Calculated properties

- Sc5Ag4In (P4/mmm), (110) surface, 7.2 Å film: DFT-PBEsol surface energy 1.3 J/m2
- orthorhombic IrSi (010) surface, film thickness 9.7 Å: r2SCAN+SOC work function 4.9 eV; vs lab value: IrSi (Pnma): work function 5.08 eV (photoemission in UHV)
- Pd2 Y3 (R-3), scandium dopant on an yttrium site (10-fold site), 1 of 18 replaced: DFT-PBEsol substitution energy 0.1 eV
- W5MoNi2 (P-4m2): DFT-HSE06 bulk modulus 298 GPa
- Cu2C3S3 (P-1): HISS density of states within about 0.4 eV of the Fermi level 0.104 states/eV per atom
- Al4 Cu1 Rh3 (Pmmm), neutral copper-site vacancy, pure-element reservoirs, 32-atom supercell: BEEF-vdW defect formation energy 0.5 eV
- As1 Hg1 Sb1 Sn3 (010) surface (P2_1/m), film thickness 8.2 Å: DFT-HSE06 work function 4.2 eV
- Ga1 Hf1 Ru2 Sc2 (I4/mmm): DFT-r2SCAN bulk modulus 138 GPa
- Al2 As1 Hf4 Ni4 Sb1 (I-4): DFT-PBEsol volume 17 Å³/atom
- Ga2 Ge4 La3, (001)-oriented film, ≈8-Å-thick layer with the outermost Ga substituted by Zn, indices in the ordered crystal's lattice basis: DFT-PBEsol work function 3.8 eV
- gamma′-Pt3Al: rev-vdW-DF2 density of states within about 0.4 eV of the Fermi level 0.584 states/eV per atom
- C2 Nb3 Sn2 Ti1 (P3m1), arsenic dopant on a tin site (next to 6 Nb and 6 Sn), 1 of 8 replaced: DFT-PBEsol substitution energy -0.2 eV
- CuHgSI (Pna21), (010) surface, 8.3 Å film: DFT (LDA) (remark: doubtful: it includes the strain energy of another functional's geometry) surface energy 0.3 J/m2
- La2 Mg5 Y1 (I4/mmm): PET-MAD-S 1.6 (machine-learned potential) shear modulus (Hill average) 16.93 GPa, Young's modulus (Hill average) 42.99 GPa, Poisson's ratio (Hill average) 0.270, longitudinal speed of sound in a polycrystal 3.852 km/s, transverse speed of sound in a polycrystal 2.164 km/s, elastic Debye temperature 236.0 K
- Cu1 Sc6 Se1 Te1 (P-6): rMS-RPBEl energy of formation -0.7 eV/atom
- CdZn2STe2 (P3m1), (11-20) surface, 4.2 Å film: DFT-HSE06 mean distance to the nearest neighbour 2.458 Å, distance between the film's outermost nuclei 2.707 Å, shortest distance between two atoms 2.278 Å
- Co3Ga2Al2 (R-3m), (0001) surface, 12.8 Å film: SevenNet-0 (machine-learned potential) surface energy 1.2 J/m2
- Mn1 Nb1 Pd14 (P4/mmm): rMS-RPBEl density of states within about 0.4 eV of the Fermi level 1.015 states/eV per atom, spin polarisation near the Fermi level -2.66 %, largest spin moment on one atom 4.074 μB
- Au2Cu3 (R-3m), neutral Cu vacancy, 35-atom cell: DFT-PBEsol density of states within about 0.4 eV of the Fermi level 0.301 states/eV per atom
- Pt1 Ti2 (I4/mmm), silver dopant on a platinum site, 1 of 9 replaced: MACE-MPA-0 (machine-learned potential) substitution energy 2.1 eV
- Al5 Co1 Cu3 (I-4m2): DFT-HSE06 calculated band gap 0.0 eV
- O6 Th1 Ti1 Zr1 (010) surface (Cm), film thickness 5.8 Å: DFT-r2SCAN ionization energy 6.3 eV
- Ti4N (Cmmm), neutral Ti vacancy (15-fold site), 30-atom cell: DFT-r2SCAN density of states within about 0.4 eV of the Fermi level 0.923 states/eV per atom
- Mo1 Nb3 (Fm-3m), neutral niobium-site vacancy (next to 8 Nb), supercell of 32 atoms: DFT-r2SCAN density of states within about 0.4 eV of the Fermi level 1.043 states/eV per atom